Computed values

1. 211 MAX phase Ti2AlC: phonons alone in r2SCAN, at 300 K electronic mean free path ℓ at room temperature calculated with r²SCAN 15.6 nm
2. HgAlS2 (#14): DFT (r2SCAN) ion-clamped dielectric constant (r²SCAN) 6.18
3. Ca4GeO6 (#167): DFT (r2SCAN) V/N 12 A^3/atom
4. Y2Rh2Cd (P4/mbm): DFT (r2SCAN) ρ 7.88 g/cm^3, energy relative to competing phases 27 meV/atom, cohesive energy per atom 4.75 eV/atom, electronic density of states at the Fermi level N(E_F) 0.61 per eV per atom
5. Sr3GeNb2O10 (#63): DFT (r2SCAN) V/N 13 A^3/atom
6. NaPbSeBr (#129): DFT (r2SCAN) m_e* 0.23 m0
7. ordered Cd0.5Zn0.5Te (#122): r2SCAN+rVV10 computed band-gap energy 1.4 eV
8. CrB-type ZrPt: DFT (r2SCAN) total magnetic moment per atom 0.0 Bohr magnetons per atom
9. Pd3Pt5P (#63): DFT (r2SCAN) ⟨ε_2^inter⟩ (λ = 800–2500 nm) 72.0, volume-normalized absorption cross-section of a small spherical particle in water, averaged over λ = 700–1350 nm 3.1 μm² per μm³, volume-normalized absorption cross-section of a small spherical particle in water, averaged over λ = 400–700 nm 15.0 μm² per μm³
10. MgNiZn2 (#225): DFT (PBEsol) ρ 6.58 g/cm^3, electronic density of states at the Fermi level N(E_F) 0.35 per eV per atom
11. ScTi3Fe8Si4 (#221): r2SCAN, from the optical spectrum intraband plasma frequency 1.98 eV
12. NiBi6Cl (C2/m): r2SCAN+rVV10 formation energy per atom -0.2 eV/atom
13. AcBr3 (Cmcm): r2SCAN+rVV10 formation energy per atom -2.4 eV/atom
14. CuInHfS3 (Cmcm): DFT (PBE) V/N 21 A^3/atom
15. Y5As2O10(N3) (#12): r2SCAN+rVV10 V/N 13 A^3/atom
16. ThPt2 (P6/mmm): DFT (PBE) V/N 22 A^3/atom
17. KNa(IO3)2 (#4): r2SCAN, of the electrons alone, at long wavelengths RI 1.759, optical birefringence 0.105
18. CsKCl2F4 (#166): hybrid DFT (HSE06) formation energy per atom -1.7 eV/atom
19. Cs2HgPdCl6 (I4/mmm): r2SCAN+rVV10 V/N 29 A^3/atom [experimental value: volume 30.03 Å³/atom (diffraction)]
20. YRu2Si2 (I4/mmm): DFT (r2SCAN) solar absorptance of a flat surface 48 %, plasmonic FOM (−Re ε/Im ε) at 633 nm 0.00, optical reflectivity at a wavelength of 633 nm 47 %, T_vis (daylight, 10 nm thick film) 30 %, reflectance contrast between polarisations at 633 nm 0 points, intermediate-to-maximum principal plasma frequency ratio 0.77
21. Li4MgWN4 (#59), temperature: 300: Boltzmann equation in PBEsol PBEsol-BTE ⟨κ_lat⟩ at room temperature 9.71 W m⁻¹ K⁻¹, smallest eigenvalue of κ_lat (PBEsol, phonon BTE, T = 300 K) 7.34 W m⁻¹ K⁻¹, ratio of κ_ph in the most conductive direction to that in the least conductive (300 K, Boltzmann equation, PBEsol) 1.54, PBEsol-BTE average phonon linewidth normalized by frequency at room temperature 1.5 %, coherence fraction κ_C/κ_L at room temperature (PBEsol, BTE) 4 %
22. ScTiSi (#129): DFT (PBEsol) formation energy per atom -0.7 eV/atom
23. SrTe3 (#113): hybrid DFT (HSE06) computed minimum direct band gap 1.50 eV
24. LiLuCl4 (#88): hybrid DFT (HSE06) computed band-gap energy 6.2 eV